{"formula": "Ge1 Pt2 Si1", "sg": "Pmc2_1", "case": "uniaxially strained by -4.5% along [010]", "xc": "PBE", "volume per atom [Å3/atom]": 16.0}
{"formula": "Al1 Ga1 N2", "sg": "P3m1", "xc": "PET-OMAD-S (machine-learned potential)", "volume per atom [Å3/atom]": 10.9}
{"formula": "Hf2ZrTi2N5", "sg": "Cm", "case": "-1.2% biaxial strain in the (010) plane", "xc": "PET-OMat-S (machine-learned potential)", "volume per atom [Å3/atom]": 10.9}
{"formula": "Mo1 O6 W1", "sg": "P4mm", "xc": "PBEsol", "volume per atom [Å3/atom]": 14.0}
{"formula": "strontiofluorite (strontium fluoride)", "case": "-0.75% isotropic strain within the (001) plane", "xc": "PBEsol", "volume per atom [Å3/atom]": 15.8, "measured": "unstrained SrF2 (Fm-3m): volume = 16.26 Å³/atom (diffraction)"}
{"formula": "As2 Hf3 P1 Ru3", "sg": "P-6", "case": "+1.5% isotropic strain within the (11-20) plane", "xc": "PBEsol", "volume per atom [Å3/atom]": 15.8}
{"formula": "cesium sodium scandium chloride", "sg": "P4/mmm", "case": "at a pressure of 8 GPa", "xc": "PET-OMat-S (machine-learned potential)", "volume per atom [Å3/atom]": 24.2}
{"formula": "Ag3 Cu3 Sn2", "sg": "Amm2", "case": "+1.6% isotropic strain within the (001) plane", "xc": "PET-OMat-S (machine-learned potential)", "volume per atom [Å3/atom]": 17.2}
{"formula": "Ga1 In2 Sb3", "sg": "I-4m2", "xc": "PET-OMat-S (machine-learned potential)", "volume per atom [Å3/atom]": 34.3}
{"formula": "B2 O6 Pb1 Sn1", "sg": "R-3", "xc": "PBE", "volume per atom [Å3/atom]": 12.6}
{"formula": "Pb1 Se1 Sn1 Te1", "sg": "P4/mmm", "case": "uniaxially strained by +3% along [100]", "xc": "PBE", "volume per atom [Å3/atom]": 31.9}
{"formula": "Cu1 O6 Sn5", "sg": "P4mm", "case": "at a pressure of 4 GPa", "xc": "r2SCAN+D3(BJ)", "volume per atom [Å3/atom]": 15.3}
{"formula": "SrAl2TiO6", "sg": "Imm2", "case": "-3% biaxial strain in the (010) plane", "xc": "PBE", "volume per atom [Å3/atom]": 10.2}
{"formula": "Hf1 O6 Pb2 Ti1", "sg": "P4/mmm", "case": "at a pressure of 8 GPa", "xc": "r2SCAN", "volume per atom [Å3/atom]": 12.6}
{"formula": "TiTaNbCo9", "sg": "Amm2", "case": "-3% uniaxial strain along [001]", "xc": "PET-OMat-S (machine-learned potential)", "volume per atom [Å3/atom]": 11.7}
{"formula": "Au1 I1 Te2", "sg": "Pmma", "xc": "r2SCAN", "volume per atom [Å3/atom]": 32.0, "measured": "volume = 30.24 Å³/atom (diffraction)"}